PBE run on Sc5FeSb3 (scandium iron antimonide) (space group P6_3/mcm, hexagonal) finished: volume = 21 Å³ per atom
r2SCAN run on Sr2TiSnO6 (strontium titanium tin oxide) (space group P4/mmm, tetragonal) finished: volume = 13 Å³ per atom
LDA run on D022 TaAl3 (space group I4/mmm, tetragonal) finished: volume = 15 Å³ per atom; vs measured: volume 15.75 Å³/atom (293 K, diffraction)
rVV10 run on BN (space group P-6m2, hexagonal) finished: volume = 6 Å³ per atom; vs measured: BN (F-43m): volume 5.91 Å³/atom (diffraction)